Computed values

intermetallic TiAl7 (space group Fm-3m, #225), +2% biaxial strain in the (001) plane by HSE06 => calculated E_g 0.0 eV
intermetallic Cu3Ag (space group I4/mmm, #139) by AM05 => calculated E_g 0.0 eV
ClIMg4P2 (space group R-3m, #166) by PBEsol => conduction-band effective mass 0.31 m_0
beta-BeO, +0.5% biaxial strain in the (001) plane by PBEsol => atomic volume 7 Å3/atom; vs experiment: unstrained BeO (P42/mnm): volume 6.97 Å³/atom (diffraction)
N2Na2Si (space group C2/m, #12), on the lattice of Na2CN2 by LDA => conduction-band effective mass 0.29 m_0
At2Cd (space group I-42d, #122) by HSE06 => ΔE_f -0.9 eV atom⁻¹
Mg2LaAs2 (space group P-3m1), +1.5% biaxial strain in the (0001) plane by PET-MAD-S 1.6 (machine-learned potential) => atomic volume 25 Å3/atom
Zn5STe4 (space group Imm2) by PET-OMat-S+D3(BJ) (machine-learned potential) => bulk modulus B 53 GPa